Calculated properties

formula, space group, system, functional, remark, result, measured
cesium tetrabromomanganate(II), Pnma, -, r²SCAN+rVV10, -, net spin moment 0.00 μB per atom, -
Cs5S2Cl, Pna21, -, "HSE06, on r²SCAN+rVV10's cells", -, dE_g/dP (HSE06) 243 meV per GPa; HSE06 hydrostatic gap deformation potential ∂Eg/∂ln V -3.00 eV, -
Br5 Cs1 Mo2 O1, P4/mmm, -, r²SCAN+U+rVV10, -, cell volume per atom 29.4 A^3/atom, -
LaAuGe, P63mc, compare: elements, RPBE, -, GGA-RPBE atomic volume 24.78 A^3/atom; energy of formation E_f at the RPBE level -0.874 eV atom⁻¹, volume = 23.45 Å³/atom (diffraction)
I1 Li2 O7 V1, P-1, -, r²SCAN+U, -, cell volume per atom 11.3 A^3/atom, -
RbAgAc2Se4, R-3m, -, r²SCAN+rVV10, -, density 6.37 g/cm³; energy relative to the most stable decomposition products 66 meV per atom; cohesive energy per atom 4.57 eV atom⁻¹, -
Ba2CrPuO6, Fm-3m, -, r²SCAN+U, -, E_f -3.07 eV atom⁻¹, -
Na2ZnGeO4, I-42m, -, r²SCAN, -, density 3.96 g/cm³; cohesive energy per atom 4.18 eV atom⁻¹, -
Rb3AuTe, P63/m, -, r²SCAN+rVV10, -, density 4.72 g/cm³; cohesive energy per atom 2.58 eV atom⁻¹; electronic density of states at the Fermi level N(EF) 0.215 per eV per atom, -
B8 manganese(II) oxide, -, -, HSE, -, theoretical minimum direct energy gap 3.64 eV; density 5.40 g/cm³, "MnO (Fm-3m): density = 5.39 g/cm³ (single crystal, 298 K)"
AgRhF6, P42/mcm, -, r²SCAN+rVV10, the magnetic order is undecided, maximum atomic magnetic moment μ_max 0.93 μ_B; μ0M 0.23 T; absolute DOS spin polarization at EF 100 %; energy of the lowest non-ferromagnetic order relative to the ferromagnetic state 0.9 meV per magnetic atom, -
Mn2PN3, Cmc21, -, r²SCAN, -, maximum atomic magnetic moment μ_max 3.78 μ_B, -